r²SCAN run on AcB3O6 in #15 finished: volume = 11.2 Å³ per atom
HSE06 run on KLaS2 in #166 finished: computed band gap = 3.51 eV [experimental value: KLaS2 (R-3m): band gap = 3.82 eV (doped, band edge in photoluminescence excitation)]
r²SCAN run on CaMgGa in #189 finished: net moment = 0.00 μB per atom
r²SCAN run on K3Bi4Te8(01-12) surface in #166 finished: surface energy = 0.09 J/m²
Our DFT code (r²SCAN) run on ZnTe with P impurities at 10^18.3 cm⁻³, grown at 1000 °C under conditions corresponding to 0.2 on a scale from anion-poor (0) to anion-rich (1) finished: log10 of the holes per cm³ = 18.30, acceptor level = 0.0447 eV, log10 of the solubility per cm³ = 20.45, supersaturation = -1.11 eV
r²SCAN+rVV10 run on Rb2SF6 in Fm-3m finished: net moment = 0.00 μB per atom
r²SCAN+rVV10 run on CsPd2Si2(001) surface in #139, another cut finished: surface energy = 0.66 J/m²
HSE06+D3 run on Cu4HfS4 in #111 finished: computed band gap = 2.25 eV
RPBE run on Rh3TiTe6 in C2/m, (100) surface finished: adsorption energy of CO by RPBE = -0.81 eV
VASP (PBEsol with hybrid band edges) run on SnSe, doped with 10^17.65 cm⁻³ K, grown at 475 °C with anion share 1 finished: log10 of the holes per cm³ = 18.91, acceptor level = 0.00335 eV, log10 of the compensating charge per cm³ = 13.72, supersaturation = -0.281 eV
r²SCAN run on FeAl in #123 finished: density = 5.45 g/cm³, energy above competing phases = 45 meV/atom, cohesive energy = 4.33 eV/atom, states at Fermi level = 0.50 per eV per atom [experimental value: FeAl (Pm-3m): density = 5.56 g/cm³]
r²SCAN run on dolomite-type CaSn(BO3)2 finished: energy of formation = -2.63 eV per atom
G₀W₀@r²SCAN run on SrOsO5 in Pbcm finished: computed band gap by G0W0 = 3.21 eV
PBEsol run on Ba4Pd11Cd2H2 in #12 finished: net moment = 0.00 μB per atom
r²SCAN run on Si7P6S2 in #10 finished: volume = 25.3 Å³ per atom
VASP (PBE) run on (111) silicon face of cubic SiC strained by +2.5% with two-thirds of its sites occupied by fluorine and the rest by chlorine finished: grafting energy = -0.947 eV per site, ionisation potential = 7.42 eV